Simulation summary

r²SCAN+rVV10 run on Ge3Se2Br2 (space group C2/c, #15) finished: formation enthalpy = -0.33 eV/atom
r2SCAN run on Th6Pd5Ag3 (space group R3, #146) finished: formation enthalpy = -0.53 eV/atom
HSE06 run on ZnScGaO4 (space group R3m, #160) finished: formation enthalpy = -2.47 eV/atom
r2SCAN run on NbRu3C (space group Pm-3m, #221) finished: formation enthalpy = -0.05 eV/atom
r2SCAN run on PrMgPd2 (space group P4/mmm, #123) finished: formation enthalpy = -0.68 eV/atom
PBEsol run on Zr3Nb2Ga3 (space group P63/mcm, #193) finished: formation enthalpy = -0.54 eV/atom
PBEsol run on OsPdAs4 (space group Fdd2, #43) finished: formation enthalpy = -0.28 eV/atom
HSE06 run on PbFCl-type CaHCl finished: formation enthalpy = -1.62 eV/atom; vs experiment: formation enthalpy -504.2 kJ/mol, or -1.742 eV per atom (at 298 K)
r2SCAN run on NaPb7S8 (space group P4/mmm, #123) finished: formation enthalpy = -0.70 eV/atom
r2SCAN run on LuIr2BeB (space group I4mm) finished: formation enthalpy = -0.80 eV/atom
r2SCAN run on CdNbO3 (space group I4122, #98) finished: formation enthalpy = -2.23 eV/atom
r²SCANh run on Na2RuONCl5 (space group Pmn21, #31) finished: formation enthalpy = -1.22 eV/atom
r2SCAN run on La2Sb3Te (space group P4mm, #99) finished: formation enthalpy = -1.16 eV/atom
r²SCAN+D4 run on Cu2SO4 (space group P-421c, #114) finished: formation enthalpy = -0.96 eV/atom; vs experiment: Cu2SO4 (Fddd): formation enthalpy -748 kJ/mol (298.15 K)
r²SCAN+D4 run on Ge2I3Cl (space group P3m1) finished: formation enthalpy = -0.43 eV/atom
r²SCAN+rVV10 run on moissanite-6H (SiC) finished: formation enthalpy = -0.32 eV/atom; vs experiment: formation enthalpy -65.2 kJ/mol (6H, 298 K)
PBE run on RuBe3 (space group Pm-3m, #221) finished: formation enthalpy = -0.27 eV/atom
r2SCAN run on LiAg2Ge (space group Fm-3m, #225) finished: formation enthalpy = -0.11 eV/atom
optB86b-vdW run on NbSe2I2 (space group C2/m, #12) finished: formation enthalpy = -0.58 eV/atom
r²SCAN+rVV10 run on CaMgSb (space group I4/mmm, #139) finished: formation enthalpy = -0.87 eV/atom
r2SCAN run on NbW3 (space group P4/mmm, #123) finished: formation enthalpy = -0.05 eV/atom
r2SCAN run on BiAuI2Br2 (space group C2/m, #12) finished: formation enthalpy = -0.48 eV/atom
r2SCAN run on Lu2CdO2Br4 (space group P-3m1, #164) finished: formation enthalpy = -2.44 eV/atom
r2SCAN run on KPt2Cu2Sb2 (space group R-3m, #166) finished: formation enthalpy = -0.35 eV/atom
r²SCAN+rVV10 run on Y2O2(CN2) (space group P-3m1) finished: formation enthalpy = -2.44 eV/atom
r2SCAN run on MgPd2Sn (space group P63/mmc) finished: formation enthalpy = -0.58 eV/atom
r2SCAN run on Li4BN2(N3) (space group C2/m, #12) finished: formation enthalpy = -0.60 eV/atom
r2SCAN run on KBH4 (space group F-43m, #216) finished: formation enthalpy = -0.43 eV/atom; vs experiment: formation enthalpy -227 kJ/mol (cubic, 298 K)
HSE06+D3 run on elpasolite K2NaScF6 finished: formation enthalpy = -3.52 eV/atom
HSE06 run on beta-NaGaO2 finished: formation enthalpy = -1.94 eV/atom
optB86b-vdW run on BaPtP (space group P-6m2, #187) finished: formation enthalpy = -1.09 eV/atom
r2SCAN run on Ca2Al3Si (space group P-6m2, #187) finished: formation enthalpy = -0.32 eV/atom